orthorhombic Mg₂CdZnTe₂Se₂ [#25]
functional: r2SCAN+D3(BJ)-ATM
low-frequency dielectric constant: 8.6

triclinic Zn₃CdBi₂P₂N₈ [#1]
functional: vdW-DF-cx
remark: doubtful
harmonic average of the effective mass of holes over crystal directions: 0.516 m0

trigonal Cd₃SeTe₂ [#156]
functional: sX-LDA
calculated bandgap: 0.80 eV

monoclinic SnSi₃ [#8], (001) plane strained biaxially by -1.5%
functional: GFN1-xTB (tight binding)
remark: without LO-TO splitting
ω_max(Γ): 490 cm^-1

SnSiGe2 [P3m1]
functional: WC
density of states within about 0.2 eV of the Fermi energy: 0.100 states/eV per atom

orthorhombic BaLuCuSe₃ [#63]
functional: SG4
remark: without LO-TO splitting
ω_max(Γ): 192 cm^-1

tetragonal Cs₅AuI₄ [#139]
functional: PBEsol
Debye temperature from elastic constants: 90.36 K

GaAl3N2As2 [Cmm2]
functional: r2SCAN
lattice parameter a: 7.050 angstrom
unit-cell edge length b: 7.174 angstrom
cell parameter along the c axis: 5.014 angstrom
calculated density: 4.303 g/cm^3
mean nearest-neighbour distance: 2.090 angstrom
average distance from N to its 4 nearest neighbors: 2.017 angstrom

cubic ZrTiV₄ [#216]
functional: PBEsol
density of states within about 0.2 eV of the Fermi energy: 1.989 states/eV per atom
Hill shear modulus: 3.38 GPa
isotropic Young's modulus in the Voigt–Reuss–Hill (VRH) scheme: 10.07 GPa
elastic constant C11: 155.1 GPa
elastic constant C12: 152.8 GPa
elastic constant C44: 6.78 GPa

tetragonal CsNa₂SbO₄ [#121]
functional: LDA (VWN)
calculated bandgap: 2.44 eV

trigonal magnesia [#156]
functional: PET-MAD-S 1.6 (machine-learned potential)
cell volume per atom: 11.9 Å^3/atom
expt.: MgO (Fm-3m): volume = 9.34 Å³/atom (296 K, diffraction)

rhombohedral Ga₃AlPAs₃ [#160], under an applied pressure of 2 GPa
functional: MACE-MPA-0 (machine-learned potential)
cell volume per atom: 22.3 Å^3/atom

Tl3IBr2 [Immm]
functional: BEEF-vdW
formation energy per atom: -1.02 eV/atom

CsRb2RhF6 [R-3]
functional: LDA
mean clamped-ion dielectric constant: 2.539
directionally averaged long-wavelength refractive index: 1.594
refractive index difference ne − no: 0.003

rhombohedral La₂OSeF₂ [#166]
functional: r2SCAN
remark: without LO-TO splitting
ω_max(Γ): 508 cm^-1

tetragonal NiCoGa₂ [#123]
functional: HSE06
cell volume per atom: 11.8 Å^3/atom